Task: estimate the HSEsol result for PbBiFeTiO₆ in Imm2, no. 44.
Answer: highest spin magnetic moment among all atomic sites 4.120 μ_B

Task: estimate the HSEsol result for ordered Si₀.₅Ge₀.₅ in Pmma, no. 51.
Answer: calculated minimum vertical band gap 1.133 eV

Task: estimate the r2SCAN+rVV10 result for a (001)-cut slab of PdGe (thickness of about 10 Å, with substitution of the outermost Ge by Si).
Answer: work function φ 4.69 eV

Task: estimate the DFT (LDA) result for the (010) face of HfTa₃ in Cmmm, no. 65 (7.1 Å thin film).
Answer: work function φ 4.78 eV

Task: estimate the DFT (LDA) result for the (0001) face of alpha-Bi (15.3 Å thin film) (remark: doubtful).
Answer: electronic density of states near the Fermi level (within about 0.2 eV) 0.144 states/eV per atom

Task: estimate the DFT (r2SCAN) result for S_{P} (site 3 of 5) in ordered In₀.₄Ga₀.₂Al₀.₄P in Cm, no. 8 (1 out of 15).
Answer: lattice constant a 6.945 Å, cell length b 3.993 Å, length of lattice vector c 16.39 Å, average of the 4 shortest interatomic distances from the doping site 2.493 Å and volume change per atom 0.337 %

Task: estimate the PET-OMat-S (machine-learned potential) result for the (010) surface of YCoC2 in Amm2 (4.5 Å film).
Answer: surface energy γ 2.22 J/m²

As measured, HfB2 (P6/mmm) has a volume of 9.90 Å³/atom (diffraction).
Task: estimate the DFT (PBEsol) result for AlB2-type HfB₂.
Answer: atomic volume 9.7 A^3/atom

Q: What does HSE06@PBE give for the (112̄0) face of GeSi₅ in P3m1, no. 156 (H-passivated thin film, t = 3.9 Å)?
A: The calculated band gap E_g is 2.84 eV.

Task: estimate the AM05 result for the (110) face of HfTi₂N₃ in I4/mmm, no. 139 (8.7 Å thin film).
Answer: calculated band gap E_g 0.00 eV

Q: What does DFT (r2SCAN) give for a (100)-cut slab of ThNi (thickness of about 14 Å, with substitution of the outermost Th by Zr)?
A: The electronic density of states near the Fermi level (within about 0.2 eV) is 0.933 states/eV per atom.

Experiment gives GeP (C2/m) a band gap of 0.9 eV.
Task: estimate the PBE+D3 result for GeP in C2/m, no. 12.
Answer: calculated band gap E_g 0.31 eV

Q: What does DFT (r2SCAN) give for defect chalcopyrite CdAl₂Te₄ in I4̄, no. 82?
A: The calculated band gap E_g is 2.10 eV.

Task: estimate the MACE-MPA-0 (machine-learned potential) result for Ta3Zr2NbN3 in Cm.
Answer: v_t (polycrystal) 2.841 km/s and θ_D from elastic constants 390.4 K

Experimentally, TiSi (Pnma) has a = 6.55, b = 3.64, c = 4.99 Å (published cell of synthetic TiSi, on the paper's own axes) and a density of 4.21 g/cm³ (X-ray).
Q: What does DFT (PBE) give for FeB-type TiSi in Pnma?
A: The lattice constant a is 6.534 Å, the cell length b is 3.647 Å, the length of lattice vector c is 5.006 Å, the mass density is 4.229 g/cm3, the mean NN distance is 2.487 Å and the shortest nearest-neighbor distance is 2.406 Å.

Task: estimate the DFT (r2SCAN) result for Ni_{Rh} (4-fold site) in MgRh₆As₄ in P6̄m2, no. 187 (1 out of 18).
Answer: electronic density of states near the Fermi level (within about 0.4 eV) 0.458 states/eV per atom

Task: estimate the DFT (PBEsol) result for β-tin-type InSb in I4̄m2, no. 119 (at a (001) biaxial strain of -1%).
Answer: lattice constant a 5.750 Å and length of lattice vector c 3.192 Å

Task: estimate the DFT (PBEsol) result for CoAl in R3̄m, no. 166.
Answer: magnetic moment 0.31 μ_B/atom

Q: What does DFT (LDA) give for a two-dimensional crystal of In₂Te₅ in Cmc2₁, no. 36 (layer count 2)?
A: The electron affinity χ is 4.23 eV.

Task: estimate the optB88-vdW result for the (0001) face of ilmenite-type LiNbO₃ (18.9 Å thin film).
Answer: surface energy γ 0.53 J/m²

Q: What does DFT (PBE) give for a (101) film of NiFe (about 8 Å thick, with Pt for the outermost Fe)?
A: The magnetic moment is 1.08 μ_B/atom.

Task: estimate the DFT (PBEsol) result for the (101) face of CoNiSi₄ in P4/mmm, no. 123 (6.2 Å thin film).
Answer: mean NN distance 2.274 Å, film thickness t from the outermost nuclear positions 4.445 Å and shortest nearest-neighbor distance 2.251 Å

Q: What does HSE06@PBE give for the (112̄0) face of ordered AlAs₀.₅Sb₀.₅ in P3m1, no. 156 (8.4 Å thin film)?
A: The calculated band gap E_g is 1.86 eV.

When MoO3 (Pnma) is measured, the ionisation energy is 9.5 eV.
Q: What does DFT (PBEsol) give for a sheet of MoO3-II in P21/m (2 layers)?
A: The E_vac − E_VBM is 8.27 eV.

Q: What does DFT (PBE) give for PtCuSn₂ in P3̄m1, no. 164 (remark: doubtful: it includes the strain energy of another functional's geometry)?
A: The heat of formation is -0.18 eV/atom.

Task: estimate the DFT (PBEsol) result for ordered Hf₀.₂₅Zr₀.₇₅SiSe₀.₅S₀.₅ in I4mm, no. 107.
Answer: frequency of the highest optical mode at Γ in the computed cell 407.0 cm-1 and ΔE_mix vs. P4mm Zr₂Si₂SeS and P4mm Hf₂Si₂SeS 0.238 meV/atom

Task: estimate the DFT (r2SCAN) result for neutral V_{Ni} (site 2 of 5) in Mn₃Co₂Ni₇ in P2/m, no. 10 (24 atoms/cell).
Answer: electronic density of states near the Fermi level (within about 0.4 eV) 0.684 states/eV per atom, spin polarization near the Fermi level -47.48 %, cell spin magnetic moment 38.45 μ_B and highest spin magnetic moment among all atomic sites 3.608 μ_B

Q: What does DFT (PBEsol) give for the (010) face of TaIrSi in Pnma, no. 62 (3.8 Å thin film)?
A: The work function φ is 4.79 eV.

Task: estimate the DFT (r2SCAN) result for the (110) surface of antifluorite Rb2Se in Fm-3m (23.0 Å film).
Answer: surface energy γ 0.24 J/m²

Q: What does DFT (LDA) give for the (010) face of Ir₅CoAl₆ in Cmmm, no. 65 (6.4 Å thin film) (remark: doubtful: it includes the strain energy of another functional's geometry)?
A: The surface energy γ is 2.55 J/m².

Task: estimate the DFT (LDA) result for a two-dimensional crystal of HfSeTe in P3m1, no. 156 (layer count 2) (remark: doubtful).
Answer: work function φ 5.03 eV

Task: estimate the PET-MAD-S 1.6 (machine-learned potential) result for a neutral B interstitial in NbVC in P3m1 (27-atom cell, from the pure elements).
Answer: energy of formation -0.77 eV